DFT results

[DFT-r2SCAN] KInC2O6 [R-3]: volume = 13.2 Å³/atom
[r2SCAN+rVV10] body-centered cubic Sr: volume = 54.3 Å³/atom [lab value: Sr (Fm-3m): volume 56.32 Å³/atom (diffraction)]